DFT results

LDA predicts that the (100) surface of RuFeSi (Cmcm) (5.7 Å film) has a DOS within ~0.2 eV of E_F of 1.033 states/eV per atom, an electron spin polarization in an energy window around E_F of -35.94 % and a largest atomic spin magnetic moment of 2.376 μ_B.
TASK gives Hf2Pd3Ag (P4mm) a DOS within ~0.4 eV of E_F of 0.330 states/eV per atom.
AM05 gives the Co5Pd (110) surface (P4/mmm) (7.2 Å thick film) a calculated band gap of 0.00 eV.
r2SCAN predicts that the YPdAs (100) surface (Pnma) (3.5 Å thick film) has an E_surf of 1.32 J m-2.
v2-sregTM predicts that a two-dimensional (2D) nanosheet of β-CuI (P-3m1) (3-layer-thick film) has an ionization energy of 4.90 eV. As measured, CuI (F-43m) has an ionisation energy of 5.2 eV.
rVV10+U gives the (111) surface of Cs2UBr6 (Fm-3m) (19.1 Å film) a largest atomic spin magnetic moment of 1.902 μ_B.
EAM (force field) gives TiCu2Al (P63/mmc) a Hill shear modulus of 18.91 GPa, a Hill-averaged Young's modulus of 52.48 GPa, a C11 of 109.3 GPa, a C12 of 85.78 GPa, a C13 of 45.80 GPa and a C33 of 129.0 GPa.
PBEsol predicts that Cu2O (Cmcm) has a cell volume per atom of 12.8 Å³ per atom. As measured, Cu2O (Pn-3m) has a volume of 12.96 Å³/atom (diffraction).